Simulation summary

tantalum carbide (Ta$_{6}$C$_{5}$) in C2/m
functional: r2SCAN
V/N: 12.0 A^3/atom

manganese vanadium iron oxide (MnVFeO$_{4}$) in C2/c
functional: PBE+U
V/N: 11.5 A^3/atom

gallium aluminum nitride (Ga$_{2}$AlN$_{3}$) in P3m1
functional: PET-OMat-S (machine-learned potential)
V/N: 11.4 A^3/atom

ordered Hf$_{0.75}$Zr$_{0.25}$O$_{2}$ in Pmmm
functional: PET-OMat-S (machine-learned potential)
V/N: 10.9 A^3/atom

Cd$_{3}$CTe in Pmmm
functional: PBE
V/N: 23.7 A^3/atom

HoMn$_{9}$Cd$_{2}$ intermetallic in P6$_{3}$/mmc
functional: PBE
V/N: 14.8 A^3/atom

ε-CoSi
functional: PBEsol
V/N: 10.5 A^3/atom

Ti$_{3}$Cu$_{2}$Ag intermetallic in Pmmn
functional: r2SCAN
V/N: 15.1 A^3/atom

Sc3BSn in Pm-3m
functional: r2SCAN
V/N: 20.2 A^3/atom
experiment: volume = 19.10 Å³/atom (diffraction)

ordered AlP$_{0.5}$As$_{0.5}$ in R3m, +1% biaxial strain in the (0001) plane
functional: rSCAN
V/N: 21.9 A^3/atom

vacancy-ordered double perovskite Cs2SnCl6 in Fm-3m
functional: r2SCAN
V/N: 32.0 A^3/atom
experiment: volume = 30.77 Å³/atom (diffraction)

TiAl$_{2}$ intermetallic in Cmmm, -0.75% biaxial strain in the (001) plane
functional: PBEsol
V/N: 15.4 A^3/atom
experiment: unstrained TiAl2 (Cmmm): volume = 16.09 Å³/atom (diffraction)

TaW$_{4}$GeSi$_{9}$ in I4mm, -1% biaxial strain in the (001) plane
functional: PET-OMAD-S (machine-learned potential)
V/N: 13.5 A^3/atom

scandium aluminum oxide (ScAlO$_{3}$) in R3, -0.5% biaxial strain in the (0001) plane
functional: rigid-ion Morse (force field)
V/N: 10.0 A^3/atom
experiment: unstrained ScAlO3 (Pnma): volume = 9.30 Å³/atom (283 K, diffraction)

GeTiO$_{4}$ in P312
functional: MACE-MPA-0+D3(BJ) (machine-learned potential)
V/N: 20.5 A^3/atom

Au in Im-3m
functional: PBEsol
V/N: 17.4 A^3/atom
experiment: Au (Fm-3m): volume = 16.88 Å³/atom (293 K, diffraction)

palladium telluride (PdTe) in R$\bar{3}$m
functional: rev-vdW-DF2
V/N: 22.8 A^3/atom
experiment: PdTe (P63/mmc): volume = 21.17 Å³/atom (diffraction)

Li$_{2}$Pt$_{5}$Zn$_{5}$ intermetallic in Cmm2, -1% biaxial strain in the (001) plane
functional: PBEsol
V/N: 16.2 A^3/atom

Co$_{5}$Ni$_{3}$SiGe$_{3}$ in P3m1
functional: PET-OMat-S (machine-learned potential)
V/N: 11.5 A^3/atom

potassium copper bismuth iodide (K$_{2}$CuBiI$_{6}$) in Fm$\bar{3}$m
functional: PBEsol
V/N: 39.3 A^3/atom

cubic double perovskite Sr$_{2}$GaTaO$_{6}$
functional: PET-OMat-S (machine-learned potential)
V/N: 12.7 A^3/atom
experiment: Sr2GaTaO6 (I4/m): volume = 12.27 Å³/atom (298 K, diffraction)

TlInS2-II in R-3m
functional: PET-OMAD-S (machine-learned potential)
V/N: 23.4 A^3/atom
experiment: volume = 23.39 Å³/atom (diffraction)

niobium molybdenum sulfide (NbMoS$_{4}$) in R3m, +0.8% uniaxial strain along [1-100]
functional: PBE+D3(BJ)
V/N: 17.7 A^3/atom

Ti2NbTaSi8 in Pmm2
functional: PBE
V/N: 14.7 A^3/atom

Co3NiSi4 in R3, at 3 GPa
functional: LDA
V/N: 10.3 A^3/atom

WPtP$_{2}$F$_{2}$ in P3m1, at 1.5 GPa
functional: rev-vdW-DF2
V/N: 15.9 A^3/atom

zirconium oxide (ZrO$_{2}$) in P4$_{2}$/nmc
functional: PBEsol
V/N: 11.1 A^3/atom
experiment: volume = 11.13 Å³/atom (diffraction)

A-type Y2O3 in P-3m1
functional: PET-OMat-S (machine-learned potential)
V/N: 13.7 A^3/atom
experiment: Y2O3 (Ia-3): volume = 14.87 Å³/atom (diffraction)

hexagonal GeSb4Te7 in P-3m1
functional: rev-vdW-DF2
V/N: 31.7 A^3/atom

Co$_{3}$Cu$_{4}$Ga intermetallic in P3m1
functional: PBEsol
V/N: 11.4 A^3/atom

zirconium palladium sulfide (ZrPdS$_{4}$) in P2/m, +2.4% biaxial strain in the (100) plane
functional: vdW-DF
V/N: 23.2 A^3/atom

Nb2SnC MAX phase in P63/mmc
functional: PET-OMat-S (machine-learned potential)
V/N: 16.1 A^3/atom